Calculated properties

Task: estimate the PET-OMAD-S+D3(BJ) (machine-learned potential) result for trigonal ordered MoSe1.5Te0.5 in P3m1, trigonal (-1.2% (0001) biaxial strain).
Answer: average volume per atom 19.3 Å³ per atom

Q: What does EAM (force field) give for gamma′-Ni3Al?
A: The average volume per atom is 12.1 Å³ per atom.

Q: What does PBE+D3(BJ) give for TaSe2 in R-3m?
A: The average volume per atom is 21.5 Å³ per atom.
In the lab, TaSe2 (P63/mmc) shows a volume of 21.67 Å³/atom (diffraction).

Q: What does r²SCAN give for hexagonal WC in P-6m2, hexagonal (-0.5% (0001) biaxial strain)?
A: The average volume per atom is 10.3 Å³ per atom.
In experiments on unstrained WC (P-6m2), the volume is 10.38 Å³/atom (300 K, diffraction).

Q: What does GFN1-xTB (tight binding) give for trigonal PdNi7Si4 in P-3m1, trigonal (at a pressure of 5 GPa)?
A: The average volume per atom is 12.2 Å³ per atom.

Task: estimate the r²SCAN result for monoclinic Pt6Si5 in P21/m, monoclinic (under uniaxial strain of -2% in the [010] direction).
Answer: average volume per atom 15.2 Å³ per atom

Q: What does LDA give for alpha-Zr?
A: The average volume per atom is 21.7 Å³ per atom.
Experiment gives Zr (P63/mmc) a volume of 23.28 Å³/atom (diffraction).

Q: What does PET-OMat-S (machine-learned potential) give for cubic InTe in Fm-3m, cubic (under uniaxial strain of -2% in the [001] direction)?
A: The average volume per atom is 30.9 Å³ per atom.
When unstrained InTe (Fm-3m) is measured, the volume is 29.22 Å³/atom (diffraction).

Task: estimate the GFN1-xTB (tight binding) result for trigonal ordered WS0.5Se1.5 in P3m1, trigonal (under uniaxial strain of -1% in the [1-100] direction).
Answer: average volume per atom 18.2 Å³ per atom

Q: What does MACE-MPA-0 (machine-learned potential) give for FeCoNi2B2 in Fmm2?
A: The average volume per atom is 8.8 Å³ per atom.

Q: What does r²SCAN give for NbWCN in Pmma?
A: The average volume per atom is 10.5 Å³ per atom.

Task: estimate the GGA-PBE result for monoclinic ordered Ga0.5Al0.5N in Cm, monoclinic.
Answer: average volume per atom 11.2 Å³ per atom

Q: What does GGA-PBE give for monoclinic Cu7VAs4 in C2/c, monoclinic?
A: The average volume per atom is 15.7 Å³ per atom.

Q: What does GGA-PBE give for Ho6Tb2Fe5C12 in C2/m?
A: The average volume per atom is 14.1 Å³ per atom.

Task: estimate the GGA-PBE result for rhombohedral AgSbHf2O6 in R3, rhombohedral.
Answer: average volume per atom 15.8 Å³ per atom

Q: What does LDA give for hexagonal BN (-2.4% (0001) biaxial strain)?
A: The average volume per atom is 8.3 Å³ per atom.
As measured, unstrained BN (P63/mmc) has a volume of 9.04 Å³/atom (diffraction).

Q: What does GGA-PBE give for cubic Li3OCl in Pm-3m, cubic (+0.75% (111) biaxial strain)?
A: The average volume per atom is 12.1 Å³ per atom.

Task: estimate the GGA-PBE result for orthorhombic Sc3Mn2Pd4Pb6 in Immm, orthorhombic.
Answer: average volume per atom 22.1 Å³ per atom

Task: estimate the GGA-PBE result for rock-salt CaS in Fm-3m (-1.2% biaxial strain in the (111) plane).
Answer: average volume per atom 22.9 Å³ per atom
Experiment gives unstrained CaS (Fm-3m) a volume of 23.03 Å³/atom (diffraction).

Task: estimate the GGA-PBEsol result for orthorhombic Cu2NiSn in Amm2, orthorhombic (under uniaxial strain of -1.2% in the [010] direction).
Answer: average volume per atom 13.2 Å³ per atom
Experimentally, unstrained Cu2NiSn (Fm-3m) has a volume of 13.26 Å³/atom (diffraction).

Q: What does MACE-MPA-0 (machine-learned potential) give for trigonal Pt2Al3 in P-3m1, trigonal (-1.6% (0001) biaxial strain)?
A: The average volume per atom is 15.9 Å³ per atom.

Task: estimate the rVV10 result for trigonal GeSSe in P-3m1, trigonal.
Answer: average volume per atom 22.1 Å³ per atom

Task: estimate the MACE-MPA-0 (machine-learned potential) result for tetragonal YC2 in I4/mmm.
Answer: average volume per atom 14.0 Å³ per atom
When it is measured, the volume is 13.95 Å³/atom (diffraction).

Q: What does rVV10 give for trigonal WMo3Se2Te6 in P3m1, trigonal (+1.2% (0001) biaxial strain)?
A: The average volume per atom is 25.7 Å³ per atom.